Tl2ThSnTe4 (C2/m) was studied in r²SCAN+rVV10 (remark: without LO-TO splitting), where its highest Γ-point phonon frequency equals 138 cm^-1. Within r²SCAN+rVV10, Tl5Ag(PO4)2 (#1) is found to have a density of 7.61 g/cm^3, an energy relative to competing phases of 37 meV per atom and an atomization energy per atom of 4.39 eV per atom. Within HSE06, BaAgTeF (#129) is found to have a calculated smallest direct gap of 2.52 eV. Ti2NbGa (#63) was studied in r2SCAN, where its atomic volume equals 16.4 Å^3/atom. BaSrTi2O6 (Pmm2) was studied in DD-r²SCANH with spin-orbit coupling, where its lowest direct band-to-band transition energy minus band gap in DD-r2SCANH equals 0.14 eV. CaYPd4Au2 (#25) was studied in r2SCAN, where its atomic volume equals 18.2 Å^3/atom. Within r²SCAN+rVV10, Tl3VO4 (P63) is found to have an atomic volume of 19.4 Å^3/atom. Within r2SCAN, PaZrPt4 (#107) is found to have an energy relative to competing phases of 0 meV per atom and a total DOS at the Fermi energy of 0.32 per eV per atom. Within r2SCAN, RbLa3Te4 (#166) is found to have a calculated E_gap of 0.00 eV. Within HSE06+D3, HgIn2Se4 (#12) is found to have a calculated smallest direct gap of 1.03 eV and a density of 6.62 g/cm^3. In the lab, HgIn2Se4 (defect chalcopyrite, I-4) shows a density of 6.3 g/cm³. In the lab, HgIn2Se4 (I-4) shows a band gap of 1.58 eV (experimental column of Table 2). Within r2SCAN, rock-salt CsH (Fm-3m) is found to have an atomic volume of 32.4 Å^3/atom. In the lab, it shows a volume of 32.40 Å³/atom (diffraction). Within r2SCAN, KCu4In4 (#87) is found to have an atomic volume of 23.0 Å^3/atom. Within r2SCAN, Nb2N3 (#115) is found to have an enthalpy of formation of -1.11 eV per atom. Within a learned potential, at 300 K with vibrations, on a structure that the potential relaxed and DFT didn't, Zr5NiSb3 (#193) is found to have a vibrationally corrected equilibrium volume at 300 K (machine learning interatomic potential) of 20.35 Å^3/atom. Within r²SCAN+rVV10, Ba2AgO2I2 (#139) is found to have a total magnetic moment per atom of 0.00 μB/atom. Within r2SCAN, NaBiO2 (#15) is found to have an enthalpy of formation of -1.48 eV per atom. Within r²SCAN+rVV10, Na2Cd2TeO6 (#12) is found to have an atomic volume of 13.4 Å^3/atom. Li4MoPtSi2 (#115) was studied in r2SCAN, where its total magnetic moment per atom equals 0.00 μB/atom. Hg(SCN)2 (#12) was studied in r²SCAN+rVV10, where its density equals 3.93 g/cm^3, its energy relative to competing phases equals 367 meV per atom and its atomization energy per atom equals 4.27 eV per atom. Measurements on Hg(SCN)2 (C2/m) find a density of 3.71 g/cm³ (monoclinic, 298 K). Na4BaAs2 (#166) was studied in HSE06, where its calculated smallest direct gap equals 1.28 eV. Within PBEsol, SrMgZn4P4 (C2/m) is found to have an enthalpy of formation of -0.53 eV per atom. ZrOSe (P4/nmm) was studied in r2SCAN, where its density equals 6.86 g/cm^3, its energy relative to competing phases equals 58 meV per atom and its atomization energy per atom equals 6.29 eV per atom. Within PBEsol, CsC4Bi (#164) is found to have a density of 5.01 g/cm^3 and a total DOS at the Fermi energy of 0.16 per eV per atom. Within r²SCAN+rVV10, Cs3SbOSe3 (#36) is found to have a frequency ω of the phonon with the highest Raman intensity of 218 cm^-1, a Raman scattering efficiency of the strongest peak above 50 cm⁻¹ of 990.8 10⁻⁹ per cm and steradian, a Raman efficiency summed over all non-longitudinal modes above 50 cm⁻¹ of 2449.9 10⁻⁹ per cm and steradian, an integrated intensity of the strongest Raman mode normalized to the total spectral area of 40 % and a maximum phonon frequency ω_max at the Gamma point (no NAC) of 692 cm^-1.